First-principles data

Crystal & Symmetry & Case & Method & Result & expt. \\
\hline
Y2ZrRh3 & P-3m1 & - & r2SCAN & lattice parameter a 4.747 Å; unit-cell edge length c 5.899 Å & - \\
trirutile-type MgTa2O6 & - & molybdenum dopant on a magnesium site, 1/4 substitution & HSE06 & lattice parameter a 4.775 Å; unit-cell edge length c 9.103 Å; mean distance between the dopant and its 6 nearest neighbours 2.131 Å; per-atom volume change ΔV/V0 1.291 % & - \\
WMo2SnS8 & P3m1 & - & rVV10 & lattice parameter a 3.324 Å; unit-cell edge length c 24.64 Å & - \\
Sr2SiS4 & Ama2 & - & HSE06 & lattice parameter a 9.793 Å; unit-cell parameter b 10.23 Å; unit-cell edge length c 7.111 Å & - \\
RbTlBr3 & R-3 & cesium dopant on a rubidium site, 1/6 substitution & r2SCAN & lattice parameter a 8.383 Å; unit-cell edge length c 19.09 Å; mean distance between the dopant and its 6 nearest neighbours 3.795 Å; per-atom volume change ΔV/V0 0.545 % & - \\
TiTaNbRh & P4mm & - & r2SCAN & lattice parameter a 3.192 Å; unit-cell edge length c 6.463 Å & - \\
calcite-type FeBO3 & R-3c & cobalt dopant on an iron site, 1/8 substitution & r2SCAN & lattice parameter a 4.614 Å; unit-cell edge length c 14.40 Å; mean distance between the dopant and its 6 nearest neighbours 1.984 Å; per-atom volume change ΔV/V0 -0.767 % & - \\
In3BiTe4 & I4/mmm & - & r2SCAN & lattice parameter a 6.306 Å; unit-cell edge length c 12.75 Å & - \\
K2ScTlI6 & R3 & bromine dopant on an iodine site (site 2 of 2), 1/24 substitution & HSE06 & lattice parameter a 8.526 Å; unit-cell edge length c 21.82 Å; mean nearest-neighbor distance dNN of the dopant site 2.647 Å; per-atom volume change ΔV/V0 -0.723 % & - \\
LaNi2AsN & Cmcm & - & r2SCAN & lattice parameter a 3.701 Å; unit-cell parameter b 11.38 Å; unit-cell edge length c 6.916 Å; ρ 7.870 g cm⁻³; mean nearest-neighbour distance 2.164 Å; average distance d_avg from As to the 6 nearest atoms 2.399 Å & a = 3.716, b = 11.415, c = 6.979 Å (300 K, powder X-ray diffraction, on the paper's own axes) \\
Ta5Cu4Ge4 & P-1 & niobium dopant on a tantalum site (11-fold site), 1/10 substitution & r2SCAN & lattice parameter a 3.666 Å; unit-cell parameter b 7.481 Å; unit-cell edge length c 7.479 Å; mean distance between the dopant and its 11 nearest neighbours 2.860 Å; per-atom volume change ΔV/V0 0.126 % & - \\
HfTi5V2N4 & Pm & - & r2SCAN & lattice parameter a 6.879 Å; unit-cell parameter b 3.018 Å; unit-cell edge length c 7.049 Å & - \\
ZrNb2MoS8 & P3m1 & chromium dopant on a niobium site (site 1 of 2), 1/6 substitution & rVV10 & lattice parameter a 3.377 Å; unit-cell edge length c 24.58 Å; mean distance between the dopant and its 6 nearest neighbours 2.424 Å; per-atom volume change ΔV/V0 -1.073 % & - \\
CaCo4Sn6 & I-42m & - & r2SCAN & lattice parameter a 6.676 Å; unit-cell edge length c 9.295 Å; ρ 7.920 g cm⁻³; mean nearest-neighbour distance 2.574 Å; minimum atomic pair distance r_min 2.494 Å & - \\
CdZn3S4 & P-4m2 & arsenic dopant on a sulfur site (next to 2 Cd and 2 Zn), doped with 6.25% arsenic & r2SCAN & lattice parameter a 3.862 Å; unit-cell edge length c 11.29 Å; mean distance between the dopant and its 4 nearest neighbours 2.489 Å; per-atom volume change ΔV/V0 0.695 % & - \\
In3GaTeSe3 & Pm & - & r2SCAN+D3(BJ) & lattice parameter a 6.985 Å; unit-cell parameter b 4.040 Å; unit-cell edge length c 8.790 Å; ρ 5.400 g cm⁻³; mean nearest-neighbour distance 2.598 Å; ∠(a, c) of the conventional cell 105.1 ° & - \\